Sr5Sn3 (I4/mcm): calculated and measured properties

Volume. Calculations give 36.45 Å³/atom with PBEsol, 38.29 Å³/atom with PBE, 37.43 Å³/atom with r2SCAN+rVV10 and 38.07 Å³/atom with r2SCAN. In the lab it is 36.60 Å³/atom (diffraction).